Within r2SCAN+D3(BJ)-ATM, ordered Rb0.5K0.5NaS (No. 99) is found to have a volume per atom of 26.3 Å^3/atom.
Within r²SCAN, SrAgZnGe2 (I-4m2) is found to have a volume per atom of 20.8 Å^3/atom.
Pt5GaP (No. 123) (uniaxially strained by -1.5% along [110]) was studied in rev-vdW-DF2, where its volume per atom equals 15.2 Å^3/atom.
Within r²SCAN, hafnium digermanide (HfGe2) (No. 70) is found to have a volume per atom of 17.6 Å^3/atom. As measured, HfGe2 (Cmcm) has a volume of 18.03 Å³/atom (diffraction).
Ni9FeSn2 (Immm) was studied in GGA-PBEsol, where its volume per atom equals 11.8 Å^3/atom.
Within SevenNet-l3i5 (machine-learned potential), Au4Pd3 (No. 139) is found to have a volume per atom of 16.9 Å^3/atom.
BaCa2S3 (No. 71) was studied in SevenNet-l3i5 (machine-learned potential), where its volume per atom equals 28.0 Å^3/atom.
double perovskite Na2LiAlH6 was studied in GGA-PBEsol, where its volume per atom equals 9.7 Å^3/atom.
CsRb2KH4 (P4/mmm) (-4.5% biaxial strain in the (001) plane) was studied in N12, where its volume per atom equals 25.5 Å^3/atom.
Zr2V3Cr (No. 166) was studied in HSE12s, where its volume per atom equals 15.9 Å^3/atom.
Cs2BaH4 (No. 139) was studied in PET-MAD-S 1.6+D3(BJ) (machine-learned potential), where its volume per atom equals 29.8 Å^3/atom.
Within GFN1-xTB (tight binding), cobalt disilicide (CoSi2) (No. 140) is found to have a volume per atom of 13.1 Å^3/atom. Measurements on CoSi2 (Fm-3m) find a volume of 12.87 Å³/atom (diffraction).
Within HSE, Ti5NbN6 (No. 164) is found to have a volume per atom of 9.5 Å^3/atom.
Within optB88-vdW, GeIn2Te4 (R3m) is found to have a volume per atom of 31.0 Å^3/atom.
cubic Laves phase GdNi2 was studied in MACE-MPA-0 (machine-learned potential), where its volume per atom equals 15.6 Å^3/atom.
ordered AlSiAs0.25P0.75 (No. 8) was studied in r2SCAN+D3(BJ), where its volume per atom equals 20.6 Å^3/atom.
MoNiCu (No. 187) was studied in EAM (force field), where its volume per atom equals 13.5 Å^3/atom.
Li3ClI2 (No. 44) ((001) in-plane biaxial strain of +0.75%) was studied in PET-OMat-S+D3(BJ) (machine-learned potential), where its volume per atom equals 26.6 Å^3/atom.
Within r²SCAN, ordered In0.4Al0.6As0.6P0.4 (No. 44) (at p = 2 GPa) is found to have a volume per atom of 23.3 Å^3/atom.
ordered TiSi0.5Ge1.5 (No. 38) was studied in GGA-PBEsol, where its volume per atom equals 15.3 Å^3/atom.
Within r²SCAN, RuNi2Ge3 (No. 123) is found to have a volume per atom of 13.0 Å^3/atom.
Within SevenNet-0+D3(BJ) (machine-learned potential), CdAsO2Cl (No. 11) is found to have a volume per atom of 17.1 Å^3/atom.
Within SevenNet-0+D3(BJ) (machine-learned potential), Ba2Sr2P2O (I4/mmm) (+1% biaxial strain in the (001) plane) is found to have a volume per atom of 28.2 Å^3/atom.
Within r²SCAN, Au3AgZn4 (R-3m) (at 20 GPa) is found to have a volume per atom of 13.9 Å^3/atom.